Benchmark for LuAuGe (P63mc)

Resistivity at 300 K
- calculated, GGA-PBEsol: 69.08 μΩ cm
- expt.: 90 μΩ cm (polycrystal, 300 K)

Debye temperature
- calculated, r2SCAN meta-GGA: 245 K
- expt.: 247 K (calorimetric, T^3 term of the low-temperature specific heat)

Lattice constant c
- calculated, GGA-PBEsol: 7.023 Å
- calculated, DFT-LDA: 6.952 Å
- calculated, GGA-PBE: 7.17 Å
- expt.: 7.117 Å (single crystal, 295 K, single-crystal X-ray diffraction)
- expt.: 7.114 Å (diffraction)

Volume
- calculated, GGA-PBEsol: 19.46 Å³/atom
- calculated, MACE-MPA-0 (machine-learned potential): 20.24 Å³/atom
- calculated, SCAN: 19.3 Å³/atom
- calculated, RPBE: 21.11 Å³/atom
- calculated, SevenNet-0 (machine-learned potential): 20.38 Å³/atom
- calculated, PET-MAD-S 1.6 (machine-learned potential): 19.7 Å³/atom
- calculated, rev-vdW-DF2: 20.03 Å³/atom
- calculated, r2SCAN meta-GGA: 19.93 Å³/atom
- calculated, PW91: 20.53 Å³/atom
- calculated, MS2: 19.36 Å³/atom
- calculated, PBEsol+D3(BJ): 18.75 Å³/atom
- calculated, DFT-LDA: 18.96 Å³/atom
- calculated, GGA-PBE: 20.44 Å³/atom
- calculated, optB88-vdW: 20.53 Å³/atom
- expt.: 19.68 Å³/atom (diffraction)

Lattice constant a
- calculated, GGA-PBE: 4.448 Å
- calculated, GGA-PBEsol: 4.382 Å
- calculated, DFT-LDA: 4.347 Å
- expt.: 4.378 Å (X-ray diffraction)
- expt.: 4.377 Å (single crystal, 295 K, single-crystal X-ray diffraction)